| compound | symmetry | theory | volume [Å³ per atom] | lab value |
|---|---|---|---|---|
| Bi2 Th1 | P4/nmm, tetragonal | DFT (r2SCAN) | 32 | volume = 31.27 Å³/atom (diffraction) |
| VSbO4 | P21/m | r2SCAN+rVV10 | 15 | - |
| vacancy-ordered layered perovskite cesium bismuth bromide | - | HSE06+D3 | 37 | volume = 38.79 Å³/atom (diffraction) |
| Cu2 Te4 Ti1 Tl2 | C222, orthorhombic | r2SCAN+rVV10 | 28 | - |
| CaP3 (calcium triphosphide) | P-1, triclinic | DFT (r2SCAN) | 20 | - |
| LiAuF4 (lithium tetrafluoroaurate) | I4/mcm, tetragonal | r2SCAN+rVV10 | 12 | LiAuF4 (C2/c): volume = 12.22 Å³/atom (diffraction) |
| ZrCl2F | Cmcm | r2SCAN+D4 | 24 | - |
| Li1 Pb1 Sr1 | P-6m2, hexagonal | DFT (r2SCAN) | 29 | - |
| Cu1 Hf1 S5 Ta1 | Cmc2_1, orthorhombic | r2SCAN+rVV10 | 21 | - |
| Cl1 Cu1 Th1 | P-3m1, trigonal | optB86b-vdW | 25 | - |
| B19 WIr | Pmma | DFT (r2SCAN) | 15 | volume = 14.78 Å³/atom (diffraction) |
| Li1 Se3 Sn2 | C2/c, monoclinic | r2SCAN+rVV10 | 24 | - |
| C1 Cl3 I1 | R3m, rhombohedral | r2SCAN+D4 | 32 | - |
| Cu1 Ga3 La1 | I4mm, tetragonal | DFT (r2SCAN) | 19 | volume = 19.17 Å³/atom (293 K, diffraction) |
| Cl6 Cs2 Ge1 Sn1 | R3m, rhombohedral | r2SCAN+rVV10 | 32 | - |
| MnSe | P4/nmm | r2SCAN+rVV10 | 23 | MnSe (P63mc): volume = 24.70 Å³/atom (diffraction) |